DFT results

PET-MAD-S 1.6 (machine-learned potential) run on WMoSi4 [C2/m], -3% uniaxial strain along [001] finished: energy relative to the unstrained cell = 12.54 meV/atom, uniaxial stress, positive in tension = -10.57 GPa
PBE run on Hf4CN3 [Pm-3m] finished: volume = 12 Å³ per atom
r2SCAN run on orthorhombic ZnSiN2 [Pna21], +1% uniaxial strain along [100] finished: mean electron mass = 0.34 electron masses
PBE0@PBE run on SnGeS2, two-dimensional crystal finished: computed band gap = 2.1 eV
PBEsol run on AgCuCl2 [P3m1] finished: elastic constant C13 = 48.71 GPa, elastic constant C33 = 87.50 GPa, elastic constant C44 = 3.91 GPa
PBE run on cubic aluminium nitride [F-43m], +1.5% strain along [111], no Poisson relaxation finished: lowest optical phonon at the zone centre (negative if imaginary) = 620.8 cm⁻¹, mean electronic relative permittivity = 4.617, long-wavelength refractive index (mean over directions) = 2.149, birefringence (extraordinary less ordinary index) = 0.012 [observed: unstrained AlN (P63mc): refractive index = 2.15 (at 413.3 nm); unstrained AlN (zinc blende, F-43m): electronic permittivity = 4.2]
r2SCAN run on potassium tetrabromopalladate (K2PdBr4) [P4/mmm] finished: mean electron mass = 0.82 electron masses
LDA run on Si2CGe [P-4m2] finished: bulk modulus = 130 GPa
PET-OMat-S (machine-learned potential) run on Ta2NbCN2 [Pm] finished: lowest optical phonon at the zone centre (negative if imaginary) = 143.0 cm⁻¹
PET-OMat-S (machine-learned potential) run on Ta3V3N4 [P4mm] finished: volume = 11 Å³ per atom
PBEsol run on B2AsSb [P3m1] finished: elastic Debye temperature = 551.3 K
rSCAN run on HfZr2SiO8 [Pm] finished: mean electron mass = 0.72 electron masses
r²SCAN+rVV10 run on Pb2ScNbO6 [Pmm2] (remark: doubtful) finished: mean electron mass = 0.97 electron masses
SevenNet-l3i5 (machine-learned potential) run on V2TaMoO8 [Cmmm], -2.25% [100] uniaxial strain finished: volume = 11 Å³ per atom
revTPSS run on HfZr3Se8 [Cmmm] finished: density of states within about 0.4 eV of the Fermi level = 0.629 states/eV per atom
PBE run on V2RuFe3P12 [P2/m] finished: volume = 14 Å³ per atom
PBE+D3 run on MgZnO2 [R-3m], under biaxial strain of +2.4% in the (0001) plane, other dimensions fixed (remark: doubtful) finished: lowest optical phonon at the zone centre (negative if imaginary) = 151.9 cm⁻¹
RPBE run on AlLuO3 [P-3m1] (remark: doubtful: it includes the strain energy of another functional's geometry) finished: energy of formation = -2.7 eV per atom
GW (G₀W₀@PBE) run on WSeTe [P6_3mc], -1.5% (0001) biaxial strain finished: computed smallest direct gap = 1.676 eV
PBE run on Hg6S3Te2Se [P31m], with the lattice vectors of Cd6S3Te2Se finished: mean distance to the nearest neighbour = 2.629 Å, mean distance from the Hg site to its 4 nearest neighbours = 2.691 Å
PBE run on κ-Fe3AlC [Pm-3m], -0.75% (110) biaxial strain (remark: doubtful) finished: energy relative to the unstrained cell = 0.848 meV/atom, mean in-plane stress, positive in tension = -1.772 GPa
revPBE run on MnCl2 [C2/m] finished: largest spin moment on one atom = 4.501 μB
PBE+D3(BJ) run on Nb2Mo2Se5Te3 [Pm] finished: energy of formation = -0.6 eV per atom
PET-OMat-S (machine-learned potential) run on Nb3V3Mn2 [R3m] finished: lowest optical phonon at the zone centre (negative if imaginary) = 136.3 cm⁻¹
LDA run on WMoS2Se2 [P-6m2], +1.5% uniaxial strain along [1-100], other dimensions held (remark: doubtful) finished: mean electron mass = 0.37 electron masses
MEAM (force field) run on Li [Fm-3m] finished: volume = 21 Å³ per atom [observed: volume = 21.35 Å³/atom (diffraction)]
MACE-MPA-0 (machine-learned potential) run on CdHg3SeTe3 [Pmm2] finished: energy of formation = -0.3 eV per atom
PET-OMAD-S+D3(BJ) (machine-learned potential) run on CaCdBr4 [P2/m] finished: volume = 28 Å³ per atom
PBEsol run on CrNiSb [P-62m], -0.5% biaxial strain in the (0001) plane finished: net moment = 1.0 μB per atom
revTPSS run on Sn2TiNbO6 [P4/mmm] finished: computed band gap = 0.0 eV
PBE run on GdB5C [P4mm] finished: energy of formation = -0.2 eV per atom
PBEsol run on Fe3Ga3N4Cl4 [Imm2] finished: lattice constant a = 6.396 Å, lattice constant b = 6.478 Å, lattice constant c = 9.733 Å, density = 4.731 g/cm³, mean distance to the nearest neighbour = 2.038 Å, shortest distance from N to its first shell of neighbours = 1.884 Å